Computed values

[MACE-MPA-0 (machine-learned potential)] rhombohedral Pb2BiTaO6 (No. 148): GH = 34.87 GPa, Hill-averaged Young's modulus = 93.76 GPa, c11 = 148.0 GPa, c12 = 93.95 GPa, c13 = 65.42 GPa, c33 = 160.0 GPa
[PET-MAD-S 1.6 (machine-learned potential)] LiBiCl6 (R-3): GH = 10.25 GPa, Hill-averaged Young's modulus = 25.19 GPa, c11 = 26.16 GPa, c12 = 5.80 GPa, c13 = 10.34 GPa, c33 = 37.55 GPa
[MACE-MPA-0 (machine-learned potential)] hexagonal Fe2SnSi (No. 187): GH = 56.53 GPa, Hill-averaged Young's modulus = 148.0 GPa, c11 = 220.1 GPa, c12 = 126.8 GPa, c13 = 53.14 GPa, c33 = 260.0 GPa
[MACE-MPA-0 (machine-learned potential)] Zr3Hf2O10 (C2/m): GH = 90.35 GPa, Hill-averaged Young's modulus = 240.4 GPa, isotropic Poisson ratio (VRH) = 0.331, longitudinal acoustic velocity (polycrystalline average) = 6.765 km/s, polycrystalline transverse sound velocity = 3.403 km/s, Debye temperature (elastic) = 507.5 K
[rev-vdW-DF2] orthorhombic YSc2N3 (No. 71): GH = 141.9 GPa, Hill-averaged Young's modulus = 340.5 GPa, isotropic Poisson ratio (VRH) = 0.200, longitudinal acoustic velocity (polycrystalline average) = 8.790 km/s, polycrystalline transverse sound velocity = 5.384 km/s, Debye temperature (elastic) = 762.8 K
[r2SCAN+D3(BJ)] orthorhombic zirconium diselenide (No. 29): GH = 37.26 GPa, Hill-averaged Young's modulus = 96.97 GPa, E − E(P21/c) = 37.22 meV/atom, isotropic Poisson ratio (VRH) = 0.301, longitudinal acoustic velocity (polycrystalline average) = 4.670 km/s
[rVV10] triclinic CuH4NiO4 (No. 2): GH = 28.21 GPa, Hill-averaged Young's modulus = 72.53 GPa, largest single-site spin moment (m_max) = 1.607 μB, isotropic Poisson ratio (VRH) = 0.286
[PET-OMat-S (machine-learned potential)] As (Pm-3m): GH = 31.91 GPa, Hill-averaged Young's modulus = 84.24 GPa, c11 = 174.9 GPa, c12 = 29.63 GPa, c44 = 17.03 GPa, isotropic Poisson ratio (VRH) = 0.320; vs lab value: As (R-3m): Young's modulus 39 GPa
[SevenNet-l3i5 (machine-learned potential)] tetragonal BaPbSn2O6 (No. 123): GH = 83.78 GPa, Hill-averaged Young's modulus = 209.7 GPa, c11 = 256.0 GPa, c12 = 84.64 GPa, c13 = 80.18 GPa, c33 = 262.5 GPa
[PET-MAD-S 1.6 (machine-learned potential)] cubic indium monosulfide (No. 225): GH = 24.39 GPa, Hill-averaged Young's modulus = 63.60 GPa, c11 = 97.33 GPa, c12 = 32.31 GPa, c44 = 20.10 GPa
[PET-MAD-S 1.6 (machine-learned potential)] tetragonal B12PbSn (No. 123): GH = 80.39 GPa, Hill-averaged Young's modulus = 206.4 GPa, c11 = 388.8 GPa, c12 = 42.84 GPa, c13 = 44.73 GPa, c33 = 388.3 GPa
[MACE-MPA-0 (machine-learned potential)] Ba4PbSn5O15 (P4/mmm): GH = 81.75 GPa, Hill-averaged Young's modulus = 204.0 GPa, c11 = 244.9 GPa, c12 = 79.71 GPa, c13 = 78.68 GPa, c33 = 248.2 GPa
[PET-MAD-S 1.6 (machine-learned potential)] 2H-zinc(II) selenide: GH = 28.50 GPa, Hill-averaged Young's modulus = 73.89 GPa, c11 = 100.8 GPa, c12 = 43.34 GPa, c13 = 34.91 GPa, c33 = 117.0 GPa; vs lab value: ZnSe (F-43m): shear modulus 29 GPa (polycrystal, 298 K); ZnSe (zincblende, F-43m): Young's modulus 67 GPa
[MACE-MPA-0+D3(BJ) (machine-learned potential)] Ga2TeSe (P3m1): GH = 18.70 GPa, Hill-averaged Young's modulus = 46.77 GPa, c11 = 72.22 GPa, c12 = 22.39 GPa, c13 = 14.37 GPa, c33 = 44.44 GPa
[r2SCAN] Si (Ia-3): GH = 75.11 GPa, Hill-averaged Young's modulus = 177.0 GPa, E − E(Cmcm) = 75.88 meV/atom, isotropic Poisson ratio (VRH) = 0.178, Vickers hardness predicted by an empirical model = 11.34 GPa, longitudinal acoustic velocity (polycrystalline average) = 8.691 km/s; vs lab value: Si (Fd-3m): shear modulus 66.7 GPa (298 K, Voigt-Reuss-Hill average), Young's modulus 179 GPa, Poisson's ratio 0.27 (single crystal, in (100) plane), Vickers hardness 11.7 GPa (175 g load), longitudinal speed of sound 8.97 km/s
[LDA] gamma-germanium monotelluride (No. 62) (remark: doubtful: this method may have relaxed the cell to another structure than the given one): GH = 45.74 GPa, Hill-averaged Young's modulus = 106.5 GPa; vs lab value: GeTe (R3m): shear modulus 20 GPa (resonant ultrasound spectroscopy at room temperature), Young's modulus 50.9 GPa (resonant ultrasound spectroscopy at room temperature)
[PET-OMat-S (machine-learned potential)] Nb4CrN5 (C2/m): GH = 97.25 GPa, Hill-averaged Young's modulus = 258.3 GPa, isotropic Poisson ratio (VRH) = 0.328, longitudinal acoustic velocity (polycrystalline average) = 7.021 km/s, polycrystalline transverse sound velocity = 3.552 km/s, Debye temperature (elastic) = 539.1 K
[PBE+D3(BJ)] rhombohedral AgBiSbI (No. 160) (remark: doubtful): GH = 11.08 GPa, Hill-averaged Young's modulus = 30.16 GPa, c11 = 61.99 GPa, c12 = 26.75 GPa, c13 = 27.87 GPa, c33 = 42.67 GPa
[PBEsol] CuPt-ordered AlGaAs2: GH = 40.41 GPa, Hill-averaged Young's modulus = 102.0 GPa, E − E(Pmn21) = -8.55 meV/atom
[MACE-MPA-0 (machine-learned potential)] orthorhombic Cd3HgSe2Te2 (No. 25): GH = 13.01 GPa, Hill-averaged Young's modulus = 34.89 GPa, isotropic Poisson ratio (VRH) = 0.341, longitudinal acoustic velocity (polycrystalline average) = 3.026 km/s, polycrystalline transverse sound velocity = 1.488 km/s, Debye temperature (elastic) = 154.2 K
[SevenNet-l3i5 (machine-learned potential)] tetragonal IrCo2NiGe2 (No. 115): GH = 28.70 GPa, Hill-averaged Young's modulus = 81.57 GPa, c11 = 193.8 GPa, c12 = 154.5 GPa, c13 = 141.5 GPa, c33 = 311.2 GPa
[EAM (force field)] Pt2NiCu3 (P-3m1): GH = 44.67 GPa, Hill-averaged Young's modulus = 122.3 GPa, c11 = 234.6 GPa, c12 = 129.5 GPa, c13 = 107.1 GPa, c33 = 249.9 GPa
[SevenNet-0 (machine-learned potential)] InGa3P2Sb2 (R3m): GH = 18.97 GPa, Hill-averaged Young's modulus = 50.12 GPa, c11 = 75.57 GPa, c12 = 35.40 GPa, c13 = 30.45 GPa, c33 = 77.30 GPa
[PBEsol] rhombohedral gallium(III) arsenide (No. 166), using the GaP cell parameters: GH = 43.62 GPa, Hill-averaged Young's modulus = 116.1 GPa, c11 = 179.1 GPa, c12 = 85.35 GPa, c13 = 72.04 GPa, c33 = 209.9 GPa; vs lab value: unstrained GaAs (phase not stated): shear modulus 46.6 GPa (isotropic average); unstrained GaAs (zincblende, F-43m): Young's modulus 120 GPa
[PET-OMat-S (machine-learned potential)] PdHfO3 (R-3), on the lattice of NiHfO3: GH = 43.18 GPa, Hill-averaged Young's modulus = 122.0 GPa, c11 = 336.3 GPa, c12 = 263.6 GPa, c13 = 195.0 GPa, c33 = 232.5 GPa
[PET-OMat-S (machine-learned potential)] orthorhombic CoPt2Ni (No. 65): GH = 93.64 GPa, Hill-averaged Young's modulus = 239.7 GPa, isotropic Poisson ratio (VRH) = 0.280, longitudinal acoustic velocity (polycrystalline average) = 4.409 km/s, polycrystalline transverse sound velocity = 2.437 km/s, Debye temperature (elastic) = 340.6 K
[PET-OMat-S (machine-learned potential)] tetragonal La6AlSn (No. 123): GH = 19.23 GPa, Hill-averaged Young's modulus = 49.50 GPa, c11 = 53.49 GPa, c12 = 30.30 GPa, c13 = 31.25 GPa, c33 = 56.48 GPa
[Stillinger-Weber (force field)] trigonal Hg2SSe (No. 156): GH = 21.29 GPa, Hill-averaged Young's modulus = 57.07 GPa, c11 = 89.76 GPa, c12 = 46.86 GPa, c13 = 42.13 GPa, c33 = 93.55 GPa
[PBE] tetragonal HgMg2SeTe2 (No. 119), using the HgCd2SeTe2 cell parameters: GH = 13.97 GPa, Hill-averaged Young's modulus = 36.19 GPa, c11 = 52.77 GPa, c12 = 14.11 GPa, c13 = 23.29 GPa
[PET-OMat-S (machine-learned potential)] PbFe2SnO6 (R3): GH = 52.09 GPa, Hill-averaged Young's modulus = 137.7 GPa, c11 = 238.2 GPa, c12 = 113.5 GPa, c13 = 73.78 GPa, c33 = 180.2 GPa
[PBEsol] trigonal Al3BiAsSb (No. 156): GH = 27.89 GPa, Hill-averaged Young's modulus = 71.32 GPa, c11 = 94.69 GPa, c12 = 35.89 GPa, c13 = 29.11 GPa, c33 = 106.0 GPa
[SevenNet-0 (machine-learned potential)] cubic Li6CaCl8 (No. 225): GH = 16.62 GPa, Hill-averaged Young's modulus = 42.02 GPa, c11 = 46.20 GPa, c12 = 21.37 GPa, c44 = 20.22 GPa, isotropic Poisson ratio (VRH) = 0.264